Calculated properties

When CrSe (P63/mmc) is measured, the ordered moment is 2.9 μB (powder, for Cr, in the basal plane, neutron diffraction). We ran r2SCAN+rVV10 on NiAs-type CrSe (space group P6<sub>3</sub>/mmc, no. 194) (remark: the magnetic order is undecided) and found that its maximum local moment m<sub>max</sub> is 3.69 μB, its spontaneous magnetization is 1.23 T, its magnitude of the spin polarisation P at the Fermi energy is 100 % and its energetic preference for ferromagnetism over the lowest-lying alternative ordering is 1 meV per magnetic atom.
Experimentally, InVO4 (phase not stated) has a density of 4.61 g/cm³ (crystalline phase). We ran r²SCAN on monoclinic InVO<sub>4</sub> (space group P2<sub>1</sub>/m, no. 11) (non-spin-polarized) and found that its D<sub>calc</sub> is 6.09 g/cm³ and its cohesive energy is 5.15 eV per atom.
We ran r²SCAN on orthorhombic MnCo<sub>5</sub>Al<sub>6</sub> (space group Cmmm, no. 65) and found that its magnetisation μ_0M computed with the r²SCAN functional is 0.13 T.
We ran r²SCAN on a (001)-oriented surface of monoclinic TaNb<sub>2</sub>N<sub>5</sub> (space group C2/m, no. 12) and found that its ionisation energy is 6.9 eV.
When hexagonal MoCrRh<sub>6</sub> (space group P-6m2, no. 187) is calculated with r²SCAN, the net magnetic moment μ is 0.0 μ_B/atom.
We ran r²SCAN on orthorhombic VCrBC (space group Cmcm, no. 63) and found that its G-modulus is 218 GPa and its Young's modulus is 530 GPa.
We ran r²SCAN on Sr3Au2O4 (space group P21/c) and found that its calculated lowest direct bandgap is 2.59 eV.
We ran r²SCAN on tetragonal LaVAs<sub>2</sub> (space group P4/nmm, no. 129) and found that its volume per atom is 22 Å³ per atom.
We ran r²SCAN on monoclinic MgAl<sub>2</sub>SiO<sub>6</sub> (space group C2, no. 5) and found that its ΔE<sub>f</sub> is -3.2 eV per atom.
We ran r²SCAN on orthorhombic Cs<sub>2</sub>CoO<sub>3</sub> (space group Cmce, no. 64) and found that its ΔE<sub>f</sub> is -1.5 eV per atom.
We ran r2SCAN+U on rhombohedral AlVO<sub>3</sub> (space group R3c, no. 161) and found that its bulk modulus K is 233 GPa.
We ran r2SCAN+rVV10 on Ta3Sb4 (space group C2/m) and found that its ΔE<sub>f</sub> is -0.1 eV per atom.
We ran r²SCAN on monoclinic TiNbCrMnNi (space group P2<sub>1</sub>/m, no. 11) and found that its volume per atom is 14 Å³ per atom.
We ran r2SCAN+rVV10 on ScTi4P5 (space group Cmcm) and found that its volume per atom is 16 Å³ per atom.
We ran r²SCAN on monoclinic Ba<sub>2</sub>RuO<sub>6</sub> (space group P2<sub>1</sub>/c, no. 14) and found that its volume per atom is 15 Å³ per atom.
We ran r²SCAN on a (01-15)-oriented surface of rhombohedral Y<sub>3</sub>Rh<sub>2</sub>Sb<sub>3</sub> (space group R-3m, no. 166) and found that its workfunction is 3.5 eV.